According to AM05, indium nitride (InN) (space group F-43m) has a ΔE relative to the WZ phase of 10.32 meV per atom.
At the GGA-PBEsol level, Ni3In2S2 shandite shows an a-axis length of 5.319 angstrom, a c of 13.40 angstrom, a ρ_calc of 7.128 g/cm^3 and a mean NN distance of 2.300 angstrom. As measured, it has a = 5.37, c = 13.53 Å (shandite, 300 K, hexagonal setting, X-ray diffraction).
According to PBE+D3(BJ), 2H-WSSe (space group P63mc) has a ρ_calc of 8.814 g/cm^3, a mean NN distance of 2.451 angstrom, an a-axis length of 3.214 angstrom, a c of 12.42 angstrom and a mean distance d_avg of the 6 nearest atoms from the W site of 2.471 angstrom.
According to EAM (force field), gamma-TiCu (space group P4/nmm) has a cell volume per atom of 14.8 Å³ per atom. Experimentally, it has a volume of 14.22 Å³/atom (diffraction).
At the AM05 level, silicon carbide (SiC) (space group P6_3mc) shows a calculated lowest direct band-gap energy E_dir of 2.972 eV. Measurements on SiC (3C, F-43m) find a smallest direct gap of 5.8 eV (X5v-X1c critical point transition, assigned with band calculation, reflectivity).
According to GGA-PBEsol, Pb3Zr2TiO9 (space group Pm) (+2% biaxial strain in the (001) plane) has a strain energy E_s of 5.371 meV per atom and an average in-plane stress (σ_xx + σ_yy)/2 (tensile > 0) of 3.197 GPa.
According to GGA-PBEsol, wurtzite magnesium selenide has a cell volume per atom of 26.1 Å³ per atom.
At the r²SCAN level, Ba2 O6 Sn1 Ti1 (space group P4/mmm) (started as Pmm2) shows a cell volume per atom of 13.4 Å³ per atom.
According to GGA-PBEsol, Na2TaNbO6 (space group Pmm2) has a cell volume per atom of 12.3 Å³ per atom.
According to SevenNet-l3i5 (machine-learned potential), Hf1 Mo2 Ta1 Zr2 (space group Imm2) (-3% biaxial strain in the (001) plane) has a cell volume per atom of 19.2 Å³ per atom.
At the GGA-PBEsol level, Cs1 Cu1 N2 V1 (space group P-4m2) (on the lattice of RbCuVN2) shows a mean NN distance of 2.150 angstrom and a mean distance d_avg of the 10 nearest atoms from the Cs site of 3.211 angstrom.
At the vdW-DF-C09 level, Al1 Ga2 P3 (space group Imm2) shows a lowest zone-center optical phonon frequency (negative if imaginary) of 97.35 cm⁻¹.
At the PET-OMat-S (machine-learned potential) level, HfSiC2 (space group P3m1) shows a cell volume per atom of 13.3 Å³ per atom.
According to GGA-PBEsol, Ta2WC3 (space group C2/m) (+0.5% biaxial strain in the (001) plane) has a D(E) averaged from about 0.4 eV below to about 0.4 eV above E_F of 0.363 states/eV per atom, a strain energy E_s of 1.088 meV per atom and an average in-plane stress (σ_xx + σ_yy)/2 (tensile > 0) of 3.271 GPa.
According to GGA-PBE, PbCdS2 (space group P4/mmm) (at 3 GPa) has a cell volume per atom of 22.8 Å³ per atom.
At the GGA-PBE level, CuInTe2 (space group R-3m) shows a lowest zone-center optical phonon frequency (negative if imaginary) of 44.51 cm⁻¹.
According to GFN1-xTB (tight binding), Sn4PbGe3 (space group P3m1) has a second-order elastic constant C44 of 14.31 GPa.
According to DFT-LDA, YScTa2O8 (space group P2) (+1.5% uniaxial strain along [100]) has a longest Y–neighbour distance in the first coordination sphere of 2.327 angstrom and an average lateral strain of -1.060 %.
According to GGA-PBEsol, lutetium chromite (LuCrO3) (space group Pnma) (+2% biaxial strain in the (001) plane) (remark: not the ground state) has a net magnetic moment μ of 0.60 μB per atom.
According to GGA-PBEsol, Hf2 O8 Ti1 Zr1 (space group P-42m) (-1% uniaxial strain along [110]) has an average lateral strain of 0.453 %.
At the r²SCAN level, O1 Sb2 Si1 Ti1 (space group Cm) (remark: doubtful: it includes the strain energy of another functional's geometry) shows an E_form of -0.76 eV atom⁻¹.
According to MACE-MPA-0 (machine-learned potential), Nb1 O4 Ta1 (space group Cmmm) (at 10 GPa) has a cell volume per atom of 11.7 Å³ per atom.
According to PBE+D3(BJ), 1T-PtSe2 (space group P-3m1) has a ρ_calc of 9.871 g/cm^3, a mean NN distance of 2.526 angstrom, an a-axis length of 3.772 angstrom, a c of 4.820 angstrom and a mean distance d_avg of the 3 nearest atoms from the Se site of 2.526 angstrom. In the lab, it shows a density of 9.53 g/cm³ and a = 3.728, c = 5.081 Å (Cd(OH)2 type, 293 K, X-ray powder diffraction).
At the GGA-PBE level, Br1 N1 Pd2 (space group P4_2) shows an E_form of 0.38 eV atom⁻¹.